Computed values

Compound; Symmetry; System; experiment; Functional; Remark; Highest phonon wavenumber at q = 0 (without LO–TO splitting) [cm-1]
In1 N4 Sc2 Y1; I4/mmm; -; -; AM05; without LO-TO splitting; 543
V3PtZn8; P4/mmm; -; -; MACE-MPA-0 (machine-learned potential); "not the ground state; without LO-TO splitting"; 250
As1 S1 Te2 Y2; P3̄m1; -; -; SevenNet-0 (machine-learned potential); "doubtful: it relaxed to a cell whose proportions differ from the given one's by over 8%; without LO-TO splitting"; 230
As2 Mn1 V1; P3̄m1; -; -; SevenNet-0 (machine-learned potential); without LO-TO splitting; 252
Ni1 Ru3; P6̄m2; +2% biaxial strain in the (0001) plane; -; PBE; without LO-TO splitting; 269
Li6 O8 Si1 W1; P4̄2m; -; -; PET-OMAD-S (machine-learned potential); without LO-TO splitting; 939
Al1 As1 Ga1 N1; P3m1; -; -; PBE; "doubtful: differences from other cells or methods may come from unequal k-meshes, smearings or other settings; without LO-TO splitting"; 646
Eu3 Ga1 O1; Pm3̄m; -; -; SevenNet-0 (machine-learned potential); without LO-TO splitting; 140
chalcopyrite BeSnAs₂; -; +1% uniaxial strain along [110]; -; r2SCAN; without LO-TO splitting; 511
Ge1 Si3; P3m1; +2% biaxial strain in the (10-10) plane; Si0.75Ge0.25 (diamond-type random alloy, Fd-3m): highest zone-centre phonon 502 cm⁻¹ (film, 300 K, Raman scattering); PBEsol; without LO-TO splitting; 477
α-NiS; P63/mmc; -1.2% biaxial strain in the (0001) plane; unstrained NiS (R3m): highest zone-centre phonon 370 cm⁻¹ (Raman); PET-OMat-S (machine-learned potential); without LO-TO splitting; 296
Co3 Pd1 Si4; R3; -; -; SevenNet-l3i5 (machine-learned potential); without LO-TO splitting; 383
InAlPSb; R3m; +2% biaxial strain in the (0001) plane, other dimensions held; -; r2SCAN; without LO-TO splitting; 403
ZnO; F-43m; +3% uniaxial strain along [111]; unstrained ZnO (P63mc): highest zone-centre phonon 551.7 cm⁻¹ (single crystal, 10 K, inelastic neutron scattering); PBEsol; without LO-TO splitting; 378
HZO; P4̄m2; -; -; r2SCAN; without LO-TO splitting; 660
Ba2 O6 Pb1 Sn1; Fm3̄m; -; -; PBE; without LO-TO splitting; 659
manganese(II) selenide; P6₃/mmc; at 8 GPa; -; PBEsol; "not the ground state; without LO-TO splitting"; 241
ZrHf4N5; I4/m; -; -; MACE-MPA-0 (machine-learned potential); without LO-TO splitting; 486
alpha-quartz silicon dioxide; P3₁21; -3% biaxial strain in the (0001) plane, other dimensions held; unstrained SiO2 (P3221): highest zone-centre phonon 1157 cm⁻¹ (1.5 K, infrared reflectivity fit); PBEsol; without LO-TO splitting; 1132
Mo1 Pb2; P6₂22; -; -; optB88-vdW; without LO-TO splitting; 150
Ni1 Ru1 Si2; Pmn2₁; -; -; PET-OMat-S (machine-learned potential); without LO-TO splitting; 469
Ge1 O4 Ti1; Cmmm; -; -; rigid-ion Morse (force field); without LO-TO splitting; 929
Mo1 S1 Se1; P6̄m2; +4.5% shear strain between [11-20] and [1-100]; Mo1 S1 Se1 (P3m1): highest zone-centre phonon 442 cm⁻¹ (film, 1 layer, 10 K, Raman); SevenNet-0+D3(BJ) (machine-learned potential); without LO-TO splitting; 434
O6 Pb1 Sr1 Ti2; Pmm2; +4.5% shear strain between [001] and [100]; -; r2SCAN; without LO-TO splitting; 722
B3 Ga1 P4; P4̄3m; -; -; PBE; without LO-TO splitting; 698
hcp titanium; -; +2.4% biaxial strain in the (0001) plane; -; PET-MAD-S 1.6 (machine-learned potential); without LO-TO splitting; 199
WMoSTe3; P3m1; -1% biaxial strain in the (0001) plane; -; rev-vdW-DF2; without LO-TO splitting; 395
Ga1 In1 Sb2; P3m1; -; -; PBEsol; without LO-TO splitting; 205
Ge1 O8 Sn3; P2; -; -; PBEsol; without LO-TO splitting; 730
barium titanium oxide; Pm3̄m; on the lattice of SrTiO3; unstrained BaTiO3 (P4mm): highest zone-centre phonon 515 cm⁻¹ (single crystal, Raman); r2SCAN; without LO-TO splitting; 522
γ-TiCu; P4/nmm; at 8 GPa; -; EAM (force field); without LO-TO splitting; 300
half-Heusler TiPtGe; -; +2.4% uniaxial strain along [001]; -; PET-OMAD-S (machine-learned potential); without LO-TO splitting; 245